A sheet of GeBi2STe3 (+3% uniaxial strain in its plane, at right angles to a shortest lattice vector) was studied in PBE (remark: doubtful), where its E_vac − E_CBM equals 5.07 eV.
C15 HfZn2 (Fd-3m) (+1.5% shear strain between [001] and [110]) was studied in PBEsol, where its average distance from each atom to its closest neighbor equals 2.691 angstrom, its shortest Zn–neighbor distance in the first coordination shell equals 2.543 angstrom and its longest Zn bond length in the first coordination shell equals 2.570 angstrom.
Al4PN3 (Cm) was studied in WC (remark: doubtful: the gap is so narrow that the bands may be inverted), where its conduction-band effective mass equals 0.26 m0.
Within PET-MAD-S 1.6 (machine-learned potential), Ir is found to have a Hill-averaged shear modulus G_H of 181.9 GPa, a modulus of elasticity (Hill average) of 446.6 GPa, a C11 of 474.1 GPa, a C12 of 173.1 GPa and a C44 of 206.3 GPa. Experimentally, Ir (Fm-3m) has a shear modulus of 210 GPa (fcc, 293 K), a Young's modulus of 517 GPa (polycrystal, annealed), a C11 of 580 GPa (single crystal, 300 K), a C12 of 242 GPa (fcc, 298 K) and a C44 of 256 GPa (single crystal, 300 K).
NiIn₄ (Ccce, orthorhombic) (+1% equibiaxial strain in (001)) was studied in SevenNet-l3i5 (machine-learned potential), where its volume per atom equals 23.4 Å3/atom.
Within PBE, cubic AlP (-0.8% equibiaxial strain in (111)) is found to have a unit-cell edge length a of 5.484 angstrom, a density of 2.334 g/cc, an average distance from each atom to its closest neighbor of 2.372 angstrom, a shortest Al–neighbor distance in the first coordination shell of 2.372 angstrom, a longest Al bond length in the first coordination shell of 2.383 angstrom and a relative change in the (111) interplanar spacing of 0.418 %. Measurements on unstrained AlP (cubic, F-43m) find a = 5.451 Å and a density of 2.4 g/cm³ (300 K).
Within GFN1-xTB (tight binding), ZrTi5N6 (C2/m) is found to have a volume per atom of 9.3 Å3/atom.
VCo2NiSi2 (Pmc21) (+1.6% biaxial strain in the (001) plane) was studied in SevenNet-0 (machine-learned potential), where its volume per atom equals 11.7 Å3/atom.
Within LDA, CoB (Pnma, orthorhombic) (+2% axial strain in the [100] direction) is found to have a theoretical VBM–CBM gap of 0.00 eV. Experiment gives unstrained CoB (Pnma) a band gap of 0 eV (a metal, no gap).
AlN (external pressure of 3 GPa) was studied in MEAM (force field), where its volume per atom equals 10.3 Å3/atom. In the lab, AlN (P63mc) at ambient pressure shows a volume of 10.43 Å³/atom (diffraction).
ZrTa₂C₃ (C2/m, monoclinic) (+0.75% equibiaxial strain in (001)) was studied in MACE-MPA-0 (machine-learned potential), where its volume per atom equals 11.8 Å3/atom.
rock-salt LiI (external pressure of 4 GPa) was studied in PBE, where its volume per atom equals 23.6 Å3/atom. In experiments on LiI (Fm-3m) at ambient pressure, the volume is 27.00 Å³/atom (diffraction).